We ran GGA-PBE on orthorhombic VTaSi2 in #65 and found that its volume is 14.5 Å³ per atom. When trigonal ScBN2 in #156 is calculated with rev-vdW-DF2, the volume is 9.3 Å³ per atom. We ran GGA-PBEsol on orthorhombic GeSiO4 in #18 and found that its volume is 8.5 Å³ per atom. When cubic NaMgNdHg in #216 (under uniaxial strain of -2% in the [001] direction) is calculated with r²SCAN (remark: not the ground state), the volume is 27.6 Å³ per atom. We ran PBE+D3(BJ) on rhombohedral ScAuH2F2 in #160 and found that its volume is 13.5 Å³ per atom. We ran GGA-PBEsol on GdYbAl2O6 in P-3m1 and found that its volume is 11.6 Å³ per atom. We ran SevenNet-l3i5 (machine-learned potential) on orthorhombic FeCoPtNi in #47 ((001) biaxial strain, ε = +1.6%) and found that its volume is 12.5 Å³ per atom. We ran GGA-PBE on Hf2CN in R-3m and found that its volume is 12.2 Å³ per atom. We ran rev-vdW-DF2 on SbBN2 in Pmmn (at 3 GPa) and found that its volume is 11.2 Å³ per atom. When hexagonal Ti7V in #187 is calculated with PET-OMat-S (machine-learned potential), the volume is 16.9 Å³ per atom. When rhombohedral InGaAs2 in #166 is calculated with PET-MAD-S 1.6 (machine-learned potential), the volume is 20.9 Å³ per atom. We ran SevenNet-l3i5 (machine-learned potential) on hexagonal silicon disulfide in #180 and found that its volume is 27.6 Å³ per atom. Experimentally, SiS2 (I-42d) has a volume of 21.34 Å³/atom (diffraction). We ran optB86b-vdW on Pb2CGe in P3m1 and found that its volume is 24.4 Å³ per atom. When monoclinic Pt2CoNi2Al5 in #12 (under uniaxial strain of +0.8% in the [010] direction) is calculated with GGA-PBEsol, the volume is 12.8 Å³ per atom. When rock-salt TiC in Fm-3m is calculated with PW91, the volume is 10.2 Å³ per atom. As measured, TiC (Fm-3m) has a volume of 10.13 Å³/atom (diffraction). We ran PBE+U on orthorhombic Gd2Ru2Al in #64 and found that its volume is 20.7 Å³ per atom.